Ca3La3As2PS3 in Cm was studied in PBEsol (remark: doubtful), where its mean electron mass equals 0.30 electron masses. Within r2SCAN, AgBaMg<sub>2</sub>Si in I4mm, No. 107 (+3% isotropic strain within the (001) plane) (remark: doubtful: the average over energy may be far from the value at the Fermi level itself, and can even change the other way) is found to have a density of states within about 0.2 eV of the Fermi level of 0.428 states/eV per atom. Within HSE06, GePbSi in P-3m1, No. 164 (at the lattice parameters of SnGeSi) is found to have a density of states within about 0.2 eV of the Fermi level of 0.275 states/eV per atom. MgPb3SnS5 in R3m was studied in HSE06, where its calculated band gap equals 0.5 eV. CdCu<sub>2</sub>Sc<sub>3</sub> in P4/mmm, No. 123 was studied in HSE06, where its energy of formation equals -0.3 eV per atom. Within LDA, HfSe<sub>10</sub>Sn<sub>4</sub> in P-3m1, No. 164 is found to have a mean electron mass of 0.43 electron masses. Within PET-MAD-S 1.6 (machine-learned potential), AuBa<sub>5</sub>Zn<sub>4</sub> in P4/mmm, No. 123 is found to have a shear modulus (Hill average) of 15.74 GPa, a Young's modulus (Hill average) of 39.71 GPa, an elastic constant C11 of 46.17 GPa, an elastic constant C12 of 18.37 GPa, an elastic constant C13 of 18.61 GPa and an elastic constant C33 of 45.95 GPa. Within r2SCAN, Cu<sub>2</sub>Ga<sub>2</sub>HfZr in P-6m2, No. 187 (under uniaxial strain of -1% in the [0001] direction) is found to have a mean transverse strain of 0.317 %. K<sub>2</sub>MgP<sub>2</sub>Rb<sub>2</sub> in R-3m, No. 166 was studied in PBEsol (remark: doubtful), where its mean electronic relative permittivity equals 5.510 and its long-wavelength refractive index (mean over directions) equals 2.347. gamma-O<sub>5</sub>Ti<sub>3</sub> in C2/c, No. 15 (under uniaxial strain of -1.2% in the [100] direction) was studied in PBEsol, where its volume equals 10 Å³ per atom. Measurements on unstrained O5Ti3 (C2/c) find a volume of 10.68 Å³/atom (300 K, diffraction). Within HSE06, CoFe<sub>6</sub>MnNi<sub>6</sub>Pt<sub>2</sub> in Cm, No. 8 is found to have a net moment of 1.9 μB per atom. Within MGGAC, AsW in Pnma, No. 62 is found to have a density of states within about 0.2 eV of the Fermi level of 0.388 states/eV per atom. Within PET-OMAD-S (machine-learned potential), Al<sub>5</sub>Pt<sub>3</sub>Ti in Imm2, No. 44 is found to have a shear modulus (Hill average) of 31.49 GPa, a Young's modulus (Hill average) of 87.59 GPa, a Poisson's ratio (Hill average) of 0.391, a longitudinal speed of sound in a polycrystal of 4.634 km/s, a transverse speed of sound in a polycrystal of 1.961 km/s and an elastic Debye temperature of 255.2 K. Within r2SCAN, Sr2In2O2S3 in C2/m is found to have a mean electron mass of 0.27 electron masses. Within r2SCAN, AlGeNaSe<sub>4</sub> in I-4, No. 82 is found to have a volume of 27 Å³ per atom. BeCd<sub>3</sub>S<sub>4</sub> in R-3m, No. 166 was studied in PBEsol, where its calculated band gap equals 0.2 eV. Within r2SCAN+D3(BJ), monoclinic benzene (C<sub>6</sub>H<sub>6</sub>) in P2<sub>1</sub>/c, No. 14 is found to have a volume of 9 Å³ per atom. In experiments on it, the volume is 8.51 Å³/atom (296 K, diffraction). Within PBEsol, delta′-NNb in P6<sub>3</sub>/mmc, No. 194 ([0001], [1-100] shear strain component = +1.12%) is found to have a calculated band gap of 0.0 eV. Measurements on unstrained NNb (phase not stated) find a band gap of 0 eV (a metal, no gap). NiVO4 in Imma (-1.2% biaxial strain in the (001) plane) was studied in r2SCAN, where its volume equals 10 Å³ per atom. Co<sub>6</sub>Nb<sub>4</sub>Ta<sub>3</sub> in R-3m, No. 166 was studied in r2SCAN, where its lattice constant a equals 4.955 Å, its lattice constant c equals 25.81 Å, its density equals 11.51 g/cm³, its mean distance to the nearest neighbour equals 2.526 Å, its shortest distance from Co to its first shell of neighbours equals 2.417 Å and its longest distance from Co to its first shell of neighbours equals 3.001 Å. Within PBEsol, La3Au3Bi2AsH3 in R3 is found to have an elastic constant C13 of 48.49 GPa, an elastic constant C33 of 92.07 GPa, an elastic constant C44 of 47.13 GPa, a Poisson's ratio (Hill average) of 0.280, a longitudinal speed of sound in a polycrystal of 3.531 km/s and a transverse speed of sound in a polycrystal of 1.953 km/s. Within HSE06, Fe14AlGe in Cmmm (remark: doubtful) is found to have a volume of 13 Å³ per atom. Within vdW-DF2, C<sub>15</sub>H<sub>15</sub>N<sub>3</sub>O<sub>2</sub> in P-1, No. 2 (at a pressure of 4 GPa) is found to have a mean electron mass of 2.22 electron masses. Within MACE-MPA-0 (machine-learned potential), Ag<sub>2</sub>Mo<sub>2</sub>O<sub>8</sub>Pb in R-3m, No. 166 is found to have an elastic constant C44 of 8.89 GPa, a Poisson's ratio (Hill average) of 0.402, a longitudinal speed of sound in a polycrystal of 3.634 km/s, a transverse speed of sound in a polycrystal of 1.471 km/s and an elastic Debye temperature of 195.6 K.